First-principles data

Task: estimate the r2SCAN meta-GGA result for the Br_Se defect (site 4 of 6) in Cd3HgSe5Zn [P1, triclinic] (1/20 substitution).
Answer: calculated largest gap near E_F 0.694 eV and calculated occupied-unoccupied gap 0.000 eV

Task: estimate the r2SCAN+D3(BJ) result for trigonal selenium.
Answer: calculated largest gap near E_F 1.133 eV and calculated occupied-unoccupied gap 1.133 eV
Experimentally, it has a band gap of 1.8 eV (0 K).

Q: What does DFT (PBEsol) give for N substituting for O (site 3 of 3) in HfO2 [P21212] (6.25% N)?
A: The calculated largest gap near E_F is 2.151 eV and the calculated occupied-unoccupied gap is 1.141 eV.
Experimentally, undoped HfO2 (P21/c) has a band gap of 5.9 eV.

Q: What does PBE0 give for ordered W0.25Mo0.75S2 [Pmm2, orthorhombic]?
A: The calculated largest gap near E_F is 2.050 eV and the calculated occupied-unoccupied gap is 2.050 eV.

Q: What does DFT-LDA give for the Cd_Ga defect in GaInSSe [P-6m2, hexagonal] (1/8 substitution)?
A: The calculated largest gap near E_F is 0.212 eV and the calculated occupied-unoccupied gap is 0.000 eV.

Task: estimate the HSE06@PBE result for the neutral S_Se defect in ordered CdS0.75Se0.25 [P-43m, cubic] (simulation box of 32 atoms).
Answer: calculated largest gap near E_F 1.735 eV and calculated occupied-unoccupied gap 1.735 eV

Q: What does PBE+D3(BJ) give for the neutral Se_i defect in ordered WS0.25Se1.75 [P3m1, trigonal] (simulation box of 36 atoms)?
A: The calculated largest gap near E_F is 0.376 eV and the calculated occupied-unoccupied gap is 0.376 eV.

Q: What does HSEsol give for the C_N defect in H2NNa [Fddd, orthorhombic] (1/8 substitution)?
A: The calculated largest gap near E_F is 2.964 eV, the calculated occupied-unoccupied gap is 2.964 eV, the net spin magnetization integrated over the cell is 1 μ_B and the maximum atom-resolved spin moment is 0.403 μ_B.

Q: What does HSE03 give for zinc-blende AlP [F-43m]?
A: The calculated largest gap near E_F is 2.149 eV and the calculated occupied-unoccupied gap is 2.149 eV.
In the lab, it shows a band gap of 2.45 eV (zincblende, 298 K, indirect).

Task: estimate the revPBE+D3 result for theta-Al2O3 [C2/m].
Answer: calculated largest gap near E_F 4.638 eV and calculated occupied-unoccupied gap 4.638 eV
Measurements on Al2O3 (C2/m) find a band gap of 7.4 eV (θ).

Q: What does HSE06@PBE give for a neutral Sb-on-As antisite in Ge2SbAsTe5 [P3m1] (36-atom cell) (remark: doubtful: the step to a band edge, which was taken from another method's bands, may not hold here)?
A: The calculated largest gap near E_F is 0.328 eV and the calculated occupied-unoccupied gap is 0.328 eV.

Task: estimate the r2SCAN+D3(BJ)-ATM result for the Ga_Sn defect in tin tetrafluoride (SnF4) [I4/mmm, tetragonal] (1/5 substitution).
Answer: calculated largest gap near E_F 4.352 eV and calculated occupied-unoccupied gap 0.000 eV